DFT results

With HSE06@PBE, we obtain for K₄Ag₂AsBi (space group Amm2) (biaxially strained by +1.5% in the (001) plane) a calculated band gap of 1.6 eV.

Calculations on brookite titanium(IV) oxide (+3% biaxial (100) strain at constant perpendicular cell length) with HSE06 yield a calculated band gap of 4.0 eV. Measurements on unstrained TiO2 (brookite, Pbca) find a band gap of 3.2 eV.

Calculations on PbSnP₂ (space group P3m1) with RPBE+D3 yield a calculated band gap of 0.7 eV.

Calculations on 15R-carborundum (biaxially strained by +0.5% in the (0001) plane) with HSE06 yield a calculated band gap of 2.9 eV. Measurements on unstrained SiC (15R, R3m) find a band gap of 2.9 eV (300 K).

Calculations on ordered Ga₀.₂₅Al₀.₇₅N (space group Cm) (biaxially strained by -0.5% in the (001) plane) with HSE06@PBE yield a calculated band gap of 4.9 eV. When Ga0.25Al0.75N (alloy, wurtzite, P63mc) is measured, the band gap is 5.25 eV (film, 300 K, deep-UV photoluminescence).

With PBEsol, we obtain for alpha-lithium metaaluminate (+1% biaxial (0001) strain at constant perpendicular cell length) a calculated band gap of 6.1 eV.

Calculations on Ge5Si11 (space group Pm) with PBEsol yield a calculated band gap of 0.3 eV.

With HSE06, we obtain for strontium dichloride (SrCl₂) (space group Pnnm) a calculated band gap of 6.8 eV. Experiment gives SrCl2 (Fm-3m) a band gap of 7.5 eV (Cl K and L2).